First-principles data

crystal, space group, system, theory, remark, result, experiment
Ga2BiCl, P-6m2, -, revPBE, -, N(E) within ~0.2 eV of EF 0.269 states/eV per atom, -
GeSi₂N₄, "Imma, orthorhombic", under biaxial strain of -2.4% in the (001) plane, GGA-PBE, -, mean biaxial stress (tension positive) -13.54 GPa, -
CsLuFeO₃, "Imm2, orthorhombic", -, DFT-LDA, -, N(E) within ~0.2 eV of EF 0.605 states/eV per atom; spin polarization ratio near the Fermi energy -77.73 %; maximum site-projected spin moment 2.410 Bohr magnetons, -
KMgSb, "P4/nmm, tetragonal", under biaxial strain of -3% in the (110) plane, DFT-LDA, -, energy difference ΔE with respect to the unstrained lattice 11.22 meV atom⁻¹; mean biaxial stress (tension positive) -2.104 GPa, -
VFeP₂S₆, "C2, monoclinic", under biaxial strain of +1% in the (001) plane, HSE06 hybrid DFT, -, computed Eg 2.28 eV, -
Ba2LaSbO6, R-3, -, HSE06@PBE, -, computed Eg^dir 6.026 eV, -
Li₇BiO₆, "R3, rhombohedral", at the lattice parameters of Li₇TaO₆, HSEsol, -, computed Eg 3.82 eV, -
Ga₃Al₂B₃N₈, "Pmm2, orthorhombic", -, HSE06@PBE, -, computed Eg 3.05 eV, -
NaLiI6O16, P-4, -1.6% biaxial strain in the (100) plane, r2SCAN+D3(BJ)-ATM, "doubtful: the cells may differ in a second way, such as a distortion that only some of them made, so their differences needn't come from the stated change", hole conductivity effective mass (directional harmonic mean) 3.207 mₑ, -
Sr₂TiRuO₆, "P4/mmm, tetragonal", under biaxial strain of -2.25% in the (001) plane, GGA-PBEsol, -, cell volume per atom 11.5 A^3/atom, -
spinel FeCr₂O₄, -, -, DFT-LDA, -, magnetic moment 0.28 Bohr magnetons per atom, saturation moment per atom 0.1143 μB (powder)
MgLaScO₄, "I4mm, tetragonal", -, GGA-PBE, doubtful, hole conductivity effective mass (directional harmonic mean) 2.574 mₑ, -
BaPbTi2O6, Pmm2, -, DFT-LDA, -, computed Eg^dir 2.579 eV, -
CoPd₃Bi₄, "Cmc2₁, orthorhombic", -, GGA-PBE, -, maximum site-projected spin moment 0.980 Bohr magnetons, -
ScBiO₄, "I-4, tetragonal", -, SevenNet-l3i5+D3(BJ) (machine-learned potential), -, formation energy -1.60 eV per atom, -
CaZrTe₃, "P6₃/mmc, hexagonal", -, GGA-PBEsol, -, computed Eg 0.00 eV, -
Cs₂NaGaCl₆, "P4/mmm, tetragonal", -, GGA-PBEsol, -, conduction-band effective mass 0.61 mₑ, -
Co₆Pd, "C2/m, monoclinic", under biaxial strain of +2.4% in the (001) plane, GGA-PBEsol, -, N(E) within ~0.2 eV of EF 1.082 states/eV per atom; spin polarization ratio near the Fermi energy -73.78 %; maximum site-projected spin moment 1.728 Bohr magnetons; mean biaxial stress (tension positive) 6.984 GPa, -
δ′-Ti₂N, "I4₁/amd, tetragonal", -, GFN1-xTB (tight binding), -, cell volume per atom 12.2 A^3/atom, volume 12.58 Å³/atom (diffraction)
InGaAlSb₃, "Imm2, orthorhombic", -, MACE-MPA-0+D3(BJ) (machine-learned potential), -, total energy per atom with respect to the Cm (form 1) polymorph 0.160 meV atom⁻¹, -
Ni₄MgGe, "P-6m2, hexagonal", at 15 gigapascals, r2SCAN meta-GGA, -, N(E) within ~0.2 eV of EF 0.562 states/eV per atom, -
ZrNBr, -, sheet, GGA-PBEsol, -, unit-cell edge length a 3.616 Å; mean nearest-neighbor separation 2.376 Å; thickness d from the bottommost to the topmost atom 6.505 Å; shortest Zr nearest-neighbour distance 2.131 Å; distance from zirconium to the furthest atom in its first coordination sphere 2.150 Å, -
InB₂N₃, "P3m1, trigonal", uniaxial [0001] strain of -3.6%, HSEsol, -, computed Eg^dir 1.549 eV, -
Cd₂Zn₂S₃Se, "P3m1, trigonal", -, GGA-PBEsol, -, incompressibility 64 GPa, -